Computed values

Task: estimate the rSCAN result for an arsenic dopant on a selenium site in a sheet of vanadium diselenide (doped with 12.5% arsenic) (remark: doubtful).
Answer: work function 5.40 eV

Q: What does r²SCAN give for BaSrAlGa7 (space group No. 8) (remark: doubtful: it includes the strain energy of another functional's geometry)?
A: The formation energy is -0.47 eV per atom.

Q: What does TPSS give for a neutral As vacancy in In3P2As (space group P3m1) (24-atom cell, from the pure elements) (remark: doubtful: it includes the strain energy of another functional's geometry)?
A: The formation energy is 2.18 eV.

Q: What does revPBE give for an atomically thin sheet of Sn2BiSb3Te8 (space group No. 8) (2L)?
A: The electron affinity is 4.27 eV.

Task: estimate the HSE06+D3(BJ)-ATM result for In7As6Sb (space group No. 119).
Answer: computed gap between filled and empty levels 0.191 eV

Q: What does GGA-PBEsol give for the (100) surface of PdNiGe2 (space group No. 31) (t_film = 3.5 Å)?
A: The mean distance to the nearest neighbour is 2.439 Å, the distance between the film's outermost nuclei is 2.685 Å and the shortest distance between two atoms is 2.439 Å.

Q: What does GGA-PBEsol give for ScNbO4 (space group I41/a) (remark: doubtful: it includes the strain energy of another functional's geometry)?
A: The formation energy is -3.17 eV per atom.

Q: What does r²SCAN give for anhydrite (CaSO4) (space group Cmcm)?
A: The lattice constant a is 7.006 Å, the lattice constant b is 6.204 Å, the lattice constant c is 7.011 Å, the density is 2.967 g/cm³, the mean distance to the nearest neighbour is 1.624 Å and the shortest distance between two atoms is 1.479 Å.
As measured, CaSO4 (Cmcm) has a = 6.996 Å (295 K, Guinier X-ray powder diffraction, on the paper's own axes) and a density of 2.9 g/cm³ (anhydrite, specific gravity).

Task: estimate the PBE+D3(BJ) result for Bi2Sb2STe4Se (space group No. 8).
Answer: volume 30.1 Å³ per atom

Task: estimate the LDA result for the (100) surface of TaSiAs (space group No. 129) (t_film = 3.5 Å).
Answer: density of states within about 0.2 eV of the Fermi level 0.526 states/eV per atom

Q: What does r²SCAN give for the (11-20) surface of Pb2SeTe (space group No. 166) (t_film = 8.9 Å)?
A: The computed band gap is 1.20 eV.
Experiment gives bulk PbSe0.5Te0.5 (alloy, Fm-3m) a band gap of 0.3 eV (300 K, optical gap).

Task: estimate the GGA-PBEsol result for an atomically thin sheet of hafnium disulphide.
Answer: electron affinity 5.18 eV

Task: estimate the GGA-PBE result for an iron dopant on a nickel site in TiNiCuZn (space group No. 99) (doped with 12.5% iron).
Answer: density of states within about 0.4 eV of the Fermi level 0.762 states/eV per atom

Q: What does MACE-MPA-0+D3(BJ) (machine-learned potential) give for LiBeAs (space group No. 129)?
A: The formation energy is -0.50 eV per atom.

Q: What does PET-OMat-S (machine-learned potential) give for the (110) surface of Cu4Zn (space group No. 87) (t_film = 12.3 Å)?
A: The surface energy is 1.69 J/m².

Q: What does PBE+D3(BJ) give for a neutral Se vacancy (next to 3 Ta) in VTaSe4 (space group P-6m2) (24-atom cell, from the pure elements)?
A: The formation energy is 2.69 eV.